Simulation summary

compound  symmetry  functional  remark  result  experiment
CeRu3Si2  Cccm  r2SCAN  the magnetic order is undecided  maximum local magnetic moment 0.59 μB; μ0M 0.05 T; magnitude of the spin polarisation P at the Fermi energy 38 %; energy gain of the FM state over the most stable alternative spin configuration 4 meV per magnetic atom  -
K7Ni2Cl4F7  I4/mmm  r2SCAN  -  maximum local magnetic moment 1.68 μB; μ0M 0.00 T; energy gain of the FM state over the most stable alternative spin configuration -74 meV per magnetic atom  -
Ce2FeRu3  R-3m  r2SCAN  -  maximum local magnetic moment 2.82 μB; μ0M 0.00 T; magnitude of the spin polarisation P at the Fermi energy 0.0 %; energy gain of the FM state over the most stable alternative spin configuration -30 meV per magnetic atom  -
GaVO3  R-3  r2SCAN  -  maximum local magnetic moment 1.52 μB; μ0M 0.47 T; energy gain of the FM state over the most stable alternative spin configuration 0.6 meV per magnetic atom  -
ScFeP  Pnma  r2SCAN  -  maximum local magnetic moment 2.44 μB; μ0M 0.54 T; magnitude of the spin polarisation P at the Fermi energy 69 %; energy gain of the FM state over the most stable alternative spin configuration 48 meV per magnetic atom  -
CdMnWI7  C2/m  r²SCAN+U+rVV10  -  maximum local magnetic moment 4.62 μB; μ0M 0.00 T; energy gain of the FM state over the most stable alternative spin configuration -3 meV per magnetic atom  -
NaFe(TeO3)(OH)2  Ima2  r²SCAN+U  -  maximum local magnetic moment 4.06 μB; μ0M 0.00 T; energy gain of the FM state over the most stable alternative spin configuration -16 meV per magnetic atom  -
Cr2Te3  Ia-3  r2SCAN  -  maximum local magnetic moment 3.27 μB; μ0M 0.53 T; magnitude of the spin polarisation P at the Fermi energy 100 %; energy gain of the FM state over the most stable alternative spin configuration 63 meV per magnetic atom  Cr2Te3 (P-31c): ordered moment 2.1 μB (for Cr, neutron diffraction); CrTe1.5 (alloy, P-31c): saturation moment per atom 0.72 μB (5 K, magnetisation isotherm)
AgCoF3  P21/m  r²SCAN+U  -  maximum local magnetic moment 2.62 μB; μ0M 0.00 T; energy gain of the FM state over the most stable alternative spin configuration -8 meV per magnetic atom  -
HfAu2  I4/mmm  r2SCAN  -  maximum local magnetic moment 0.09 μB; μ0M 0.04 T; magnitude of the spin polarisation P at the Fermi energy 27 %; energy gain of the FM state over the most stable alternative spin configuration 4 meV per magnetic atom  -
LiNiFe2F7  P-1  r²SCAN+U  -  maximum local magnetic moment 3.44 μB; μ0M 0.55 T; energy gain of the FM state over the most stable alternative spin configuration -12 meV per magnetic atom  -
CrSnO(BO3)  Pnma  r2SCAN  -  maximum local magnetic moment 2.37 μB; μ0M 0.00 T; energy gain of the FM state over the most stable alternative spin configuration -12 meV per magnetic atom  -